compound	symmetry	case	theory	result	expt.
B33 CuZr	-	-1.5% biaxial strain in the (100) plane	r2SCAN	computed bandgap energy 0.00 eV	-
HfO$_8$Ta$_3$	Pmmm, orthorhombic	-	PBEsol+U	density of states N(E) averaged over approximately E$_F$ ± 0.4 eV 0.390 states/eV per atom	-
monoclinic ZrO2	P21/c	-	HSE06	computed lowest direct bandgap 5.250 eV	smallest direct gap = 5.3 eV (monoclinic, electron energy loss spectroscopy)
MnCoB2	Pmn21	-	LDA	density of states N(E) averaged over approximately E$_F$ ± 0.2 eV 0.617 states/eV per atom; spin polarization P close to the Fermi level -34.67 %; max. atomic spin moment m$_s$ 1.481 μB	-
C$_2$Cd$_2$Co$_3$Ni$_3$	P4mm, tetragonal	+0.5% biaxial strain in the (110) plane	PBE	density of states N(E) averaged over approximately E$_F$ ± 0.2 eV 0.786 states/eV per atom; spin polarization P close to the Fermi level 12.22 %; max. atomic spin moment m$_s$ 0.380 μB; strain energy 0.500 meV/atom; average of the two in-plane principal stresses (tension taken as positive) 1.466 GPa	-
Sb4S3Se3	Pm	-	PET-MAD-S 1.6+D3(BJ) (machine-learned potential)	heat of formation -0.33 eV per atom	-
zinc-blende CTa	-	-	PBE	average volume per atom 14.1 Å³ per atom	CTa (Fm-3m): volume = 11.04 Å³/atom (diffraction)
NiPtSi$_2$	Pmc2$_1$, orthorhombic	+2% uniaxial strain along [010], other dimensions held	PBE	mean nearest-neighbour (NN) spacing 2.353 Å; min. Pt–1NN distance 2.404 Å; distance from platinum to the furthest atom in its first coordination sphere 2.876 Å	-